First-principles data

## Ca$_{4}$PdAg intermetallic in No. 124, (110) facet, d$_{slab}$ = 10.4 Å
DFT-PBEsol results
specific surface energy: 0.67 J/m2

## ordered In$_{0.5}$Al$_{0.5}$P$_{0.5}$Sb$_{0.5}$ in No. 160, neutral phosphorus vacancy (V$_{\mathrm{P}}$) (next to 4 Al), supercell size: 32 atoms, reference: pure elements
DFT (r2SCAN) results
defect formation enthalpy ΔH$_{f}$: 3.72 eV

## CuFeCoGe2 in Pmma, Li substituting for Cu, 25% Li
DFT (r2SCAN) results
DOS near E$_{F}$ (about ±0.4 eV): 0.550 states/eV per atom

## F3 H1 Li4 in No. 221, neutral hydrogen vacancy (V$_{\mathrm{H}}$), 32-atom supercell
evGW0@r²SCAN results
remark: doubtful
calculated largest energy gap near the Fermi level: 4.838 eV

## Zr3RhGa5 in P-62m
HISS results
calculated band gap E$_{g}$: 0.00 eV

## Ge3 Si11 in No. 8, magnesium dopant on a silicon site (Mg$_{\mathrm{Si}}$) (site 4 of 11), with 4.55% magnesium
DFT (r2SCAN) results
a-axis lattice constant: 17.13 Å
lattice parameter b: 3.887 Å
c-axis lattice parameter: 9.557 Å
mean dopant–neighbour distance over the 4 closest atoms: 2.578 Å
lattice volume change on a per-atom basis: 2.076 %

## HfRu$_{2}$Ge (hafnium ruthenium germanide) in No. 225
DFT-PBEsol results
DOS near E$_{F}$ (about ±0.4 eV): 0.181 states/eV per atom

## Pd$_{8}$Zn$_{3}$P$_{2}$ (palladium zinc phosphide) in No. 65, (010) facet, d$_{slab}$ = 12.7 Å
BEEF-vdW results
WF: 5.30 eV

## ordered Ba$_{0.5}$Sr$_{0.5}$TiO$_{3}$ in No. 160
SevenNet-l3i5 (machine-learned potential) results
C$_{44}$: 27.34 GPa
ΔH$_{mix}$ relative to BaTiO$_{3}$ (R3m) and SrTiO$_{3}$ (R3m): 8.329 meV/atom
ν$_{VRH}$: 0.334
polycrystalline P-wave velocity: 5.461 km s⁻¹
v$_{t}$ (polycrystal): 2.724 km s⁻¹
θ$_{D}$ from elastic constants: 387.5 K

## Cu2 Ge1 Te4 Zn1 in No. 5
SCAN0 results
calculated band gap E$_{g}$: 1.17 eV

## lisiguangite (CuPtBiS$_{3}$), (001) facet, d$_{slab}$ = 18.7 Å
hybrid DFT (HSE06) results
electron affinity χ: 3.97 eV

## ordered LiMg$_{0.5}$Zn$_{0.5}$N in No. 160, (11-20) facet, d$_{slab}$ = 8.7 Å
DFT (r2SCAN) results
ionisation energy: 3.74 eV

## ordered Rb$_{0.5}$K$_{0.5}$PtO$_{2}$ in No. 38, (010) facet, d$_{slab}$ = 4.7 Å
DFT-PBEsol results
specific surface energy: 0.16 J/m2

## B2 Ge1 Rh5 Sc2 in No. 127, titanium dopant on a scandium site (Ti$_{\mathrm{Sc}}$), on 1 of 8 sublattice sites
DFT (r2SCAN) results
substitution energy E$_{sub}$: 0.96 eV

## tilasite (CaMgAsO$_{4}$F), antimony dopant on an arsenic site (Sb$_{\mathrm{As}}$), on 1 of 4 sublattice sites
revPBE0 results
calculated largest energy gap near the Fermi level: 6.493 eV
calculated energy gap between occupied and unoccupied states: 6.493 eV

## ordered Fe$_{3}$Ni$_{4}$Al$_{0.5}$Ga$_{0.5}$ in No. 65
MACE-MPA-0 (machine-learned potential) results
atomic volume: 11.7 Å3/atom

## ordered Sr$_{0.25}$Ca$_{0.75}$Ag in No. 25, neutral silver vacancy (V$_{\mathrm{Ag}}$) (next to 2 Ag, 5 Ca and 2 Sr), supercell size: 32 atoms, reference: pure elements
DFT-PBEsol results
defect formation enthalpy ΔH$_{f}$: 0.79 eV

## Ba$_{4}$SrAu intermetallic in No. 11, (010) facet, d$_{slab}$ = 8.4 Å
hybrid DFT (HSE06) results
WF: 2.23 eV

## C2 N4 Ta3 W3 in No. 156, oxygen dopant on a nitrogen site (O$_{\mathrm{N}}$) (site 3 of 4), on 1 of 16 sublattice sites
DFT-PBEsol results
substitution energy E$_{sub}$: 0.24 eV

## CaMn2NAs in Cmcm, neutral As vacancy, 30-atom cell
DFT (r2SCAN) results
average outward relaxation of the first-neighbor shell around the defect: -0.172 Å
largest host-atom relaxation distance: 0.250 Å

## NaHoS2 in R-3m
DFT-PBEsol results
remark: not the ground state
atomic volume: 21.9 Å3/atom
experiment: volume = 22.39 Å³/atom (293 K, diffraction)

## Ag1 As1 Ge1 O5 in No. 15, neutral germanium vacancy (V$_{\mathrm{Ge}}$), 32-atom supercell
DFT (r2SCAN) results
calculated largest energy gap near the Fermi level: 0.962 eV
calculated energy gap between occupied and unoccupied states: 0.476 eV

## RuCu$_{3}$Al$_{8}$ intermetallic in No. 221, palladium dopant on a copper site (Pd$_{\mathrm{Cu}}$), on 1 of 6 sublattice sites
DFT-PBEsol results
DOS near E$_{F}$ (about ±0.4 eV): 0.417 states/eV per atom

## PbSnSe$_{2}$ (lead tin selenide) in No. 2, bismuth dopant on a selenium site (Bi$_{\mathrm{Se}}$) (next to 2 Pb and 4 Sn), on 1 of 12 sublattice sites
DFT-PBEsol results
calculated energy gap between occupied and unoccupied states: 0.000 eV